At the DFT (LDA) level, TiNbGe$_4$ (space group F222) (P = 10 GPa) shows an electronic density of states near the Fermi level (within about 0.2 eV) of 0.304 states/eV per atom.

According to DFT-PBEsol, β-quartz silicon(IV) oxide has a theoretical lowest direct bandgap of 5.651 eV. In experiments on SiO2 (P42/mnm), the optical gap is 8.75 eV (single crystal, 290 K, optical absorption threshold).

According to DFT-PBEsol, Cu$_2$CdTiS$_4$ (space group I-42m) (-0.75% (110) biaxial strain) has an atomic volume of 19.4 Å³ per atom.

According to MACE-MPA-0 (machine-learned potential), TaMoN$_2$ (space group Pmm2) (remark: without LO-TO splitting) has a highest Γ-point phonon frequency of 568 cm⁻¹.

At the DFT-PBEsol level, ScBiAl2O6 (space group R3) (+1.6% uniaxial strain along [0001]) shows an atomic volume of 10.5 Å³ per atom.

At the GFN1-xTB (tight binding) level, ordered Ga$_{0.75}$Al$_{0.25}$As (space group P3m1) (uniaxial strain ∥ [0001]: +0.75%) shows an atomic volume of 23.5 Å³ per atom.

At the DFT-PBE level, Mg3P2 (space group Pn-3m) (remark: doubtful) shows a direction-averaged optical dielectric constant of 8.131 and a long-wavelength index of refraction (isotropic average) of 2.852.

According to PET-MAD-S 1.6+D3(BJ) (machine-learned potential), Ga$_4$TeSe$_2$S (space group R3m) has a ΔH$_f$ of -0.63 eV/atom.

At the MACE-MPA-0 (machine-learned potential) level, Ga3AlO6 (space group Cm) (+1% biaxial strain in the (100) plane) shows an atomic volume of 10.6 Å³ per atom.

According to PBE+D3(BJ), AgBiO$_2$ (space group R-3m) (+0.5% (0001) biaxial strain) has a hole eff. mass (directional harmonic avg.) of 1.524 m0, a ΔE vs. the undeformed cell of 0.293 meV/atom and an avg. in-plane stress (+ = tension) of 0.487 GPa.

According to DFT-PBEsol, a two-dimensional crystal of FeCoO$_4$ (both in-plane lattice constants changed by +1%) has a work function φ of 7.40 eV.

At the DFT (LDA) level, manganese diboride (space group P6/mmm) (P = 5 GPa) shows a net magnetic moment μ of 0.00 μ_B/atom. When MnB2 (AlB2 type, P6/mmm) at ambient pressure is measured, the saturation moment per atom is 0.0833 μB (bulk magnetic measurements).

According to revPBE, NbZr$_3$O$_8$ (space group P-4m2) (P = 1.5 GPa) (remark: doubtful) has an electronic density of states near the Fermi level (within about 0.4 eV) of 0.255 states/eV per atom.

At the AM05 level, MnP-type NiSi (space group Pnma) (+1% uniaxial strain along [010], other dimensions held) shows an electronic density of states near the Fermi level (within about 0.2 eV) of 0.240 states/eV per atom, a ΔE vs. the undeformed cell of 1.016 meV/atom and a uniaxial tensile stress (negative in compression) of 2.458 GPa.

According to DFT-HSE06, Nb$_2$S$_5$ (space group P2/m) has a theoretical bandgap energy of 0.00 eV.

At the DFT (LDA) level, ordered In$_{1.5}$Ga$_{0.5}$O$_3$ (space group R3) (remark: doubtful: it includes the strain energy of another functional's geometry) shows a ΔH$_f$ of -1.87 eV/atom.

According to PET-OMAD-S+D3(BJ) (machine-learned potential), In2NI (space group R3m) has an atomic volume of 24.0 Å³ per atom.

According to DFT-PBEsol, SnSi$_5$C$_6$ (space group P3m1) has a ΔH$_f$ of -0.01 eV/atom.

At the DFT-r2SCAN level, a two-dimensional crystal of gallium monosulfide shows a mean nearest-neighbour (NN) spacing of 2.333 Å, a thickness excluding van der Waals radii of 4.585 Å, an a-axis length of 3.588 Å and a ⟨d⟩ from the S site to its 3 NNs of 2.333 Å.

According to DFT-PBE, InGa$_2$AlO$_6$ (space group Cm) (under uniaxial strain of +2% in the [001] direction, other dimensions fixed) has a hole eff. mass (directional harmonic avg.) of 3.123 m0, a ΔE vs. the undeformed cell of 3.786 meV/atom and a uniaxial tensile stress (negative in compression) of 5.615 GPa.

According to DFT-PBEsol, CdGa$_2$GeN$_4$ (space group I-4) (-0.75% (001) biaxial strain) has an a-axis length of 4.557 Å, a c-axis lattice parameter of 9.317 Å, a density of 6.532 g/cm3, a mean nearest-neighbour (NN) spacing of 1.939 Å, a smallest first-neighbour distance of germanium of 1.882 Å and a first-shell Ge bond distance (max.) of 1.882 Å.

According to PBE0, LiRuN (space group P6$_3$mc) ((0001) plane strained biaxially by +2.4%, remaining dimensions unchanged) has a theoretical bandgap energy of 1.33 eV.

At the PET-MAD-S 1.6 (machine-learned potential) level, Tl₂ZnTiS₄ (space group C2/m, No. 12) (+4.5% shear strain between [100] and [010]) shows a ΔE vs. the undeformed cell of 2.853 meV/atom and a shear stress of 0.894 GPa.

According to DFT-PBEsol, HfNb$_3$CN$_3$ (space group Amm2) has an atomic volume of 10.9 Å³ per atom.

At the PBE+D3(BJ) level, trigonal VWS₂Se₂ (space group No. 156) shows an atomic volume of 18.2 Å³ per atom.

At the DFT-PBE level, RbNbF3 (space group Pm-3m) (+1.2% uniaxial strain along [110]) shows an atomic volume of 16.5 Å³ per atom.

At the EAM (force field) level, TiPt (space group R-3m) shows an atomic volume of 16.0 Å³ per atom. In the lab, TiPt (Pm-3m) shows a volume of 16.26 Å³/atom (diffraction).

According to MACE-MPA-0 (machine-learned potential), Fe$_2$PtNi (space group Pmmm) has a lowest zone-center optical phonon frequency (negative if imaginary) of 118.1 cm⁻¹.

At the PET-OMat-S (machine-learned potential) level, B2 W$_{0.5}$Mo$_{0.5}$ (starting prototype: CsCl) shows an isotropic shear modulus μ (Hill approximation) of 133.7 GPa, an aggregate Young's modulus Y (VRH) of 344.6 GPa, an elastic stiffness c11 of 474.5 GPa, an elastic stiffness c12 of 171.6 GPa and an elastic stiffness c44 of 122.9 GPa.

According to DFT-PBE, Li$_3$In (space group Fm-3m) has a bulk modulus B of 25 GPa.

According to DFT-PBE, ScGa$_2$AlN$_4$ (space group P4mm) (remark: doubtful) has an electron effective mass m* of 0.27 m0.

According to MACE-MPA-0 (machine-learned potential), PtSc$_2$SnO$_6$ (space group P-6m2) has a lowest zone-center optical phonon frequency (negative if imaginary) of -197.9 cm⁻¹.